DFT results

Formula  Symmetry  System  Method  Remark  Result  expt.
CdSrO2  P4/mmm, No. 123  -  MACE-MPA-0 (machine-learned potential)  -  volume 15.6 Å³ per atom  -
AsPO2F6  P-1, No. 2  -  rVV10  -  formation energy -2.18 eV per atom  -
MoVTi2N2  Imm2, No. 44  -  r2SCAN+D3(BJ)+SOC  -  formation energy -1.08 eV per atom  -
Ag2ZnSiTe4  I-42m, No. 121  -  DFT-PBEsol  -  volume 29.1 Å³ per atom  -
Cu7Ge  Fm-3m, No. 225  -  GFN1-xTB (tight binding)  -  volume 14.3 Å³ per atom  -
AlInSc2N4  P2/m, No. 10  -  DFT (r2SCAN)  -  shear modulus (Hill average) 133.7 GPa; Young's modulus (Hill average) 332.6 GPa; Poisson's ratio (Hill average) 0.243; longitudinal speed of sound in a polycrystal 8.532 km/s; transverse speed of sound in a polycrystal 4.968 km/s  -
PbTe  P63/mmc  +0.8% uniaxial strain along [11-20]  MS2  -  volume 34.1 Å³ per atom  unstrained PbTe (Fm-3m): volume = 33.73 Å³/atom (diffraction)
In2Cu3Au  Amm2, No. 38  -  MACE-MPA-0 (machine-learned potential)  without LO-TO splitting  highest zone-center phonon frequency 180 cm⁻¹  -